Computed values

When MoAlSi [P3212] is calculated with PET-OMat-S (machine-learned potential), the enthalpy of formation is -0.40 eV/atom. We ran r²SCAN on AlB2-type molybdenum diboride and found that its enthalpy of formation is -0.27 eV/atom. In experiments on it, the formation enthalpy is -96.2 kJ/mol (hexagonal, 298 K). We ran r²SCAN on IrPdSi₂ [Pmn2₁, no. 31] (remark: doubtful: it includes the strain energy of another functional's geometry) and found that its enthalpy of formation is -0.66 eV/atom. We ran GGA-PBEsol on Ta2GaC MAX phase [P63/mmc] and found that its enthalpy of formation is -0.59 eV/atom. We ran DFT-LDA on BaPbSr₂Sn₄O₁₂ [P4/mmm, no. 123] (remark: doubtful: it includes the strain energy of another functional's geometry) and found that its enthalpy of formation is -2.34 eV/atom. We ran MACE-MPA-0 (machine-learned potential) on YZnAsO [P4/nmm, no. 129] and found that its enthalpy of formation is -1.87 eV/atom. We ran GGA-PBE on SrCa₅SnGeO₂ [Amm2, no. 38] (remark: doubtful: it includes the strain energy of another functional's geometry) and found that its enthalpy of formation is -1.53 eV/atom. We ran GGA-PBE on alpha-trisilicon tetranitride (remark: doubtful: it includes the strain energy of another functional's geometry) and found that its enthalpy of formation is -1.00 eV/atom. When it is measured, the formation enthalpy is -828.7 kJ/mol, or -1.227 eV/atom (powder, 298.15 K, fluorine combustion calorimetry).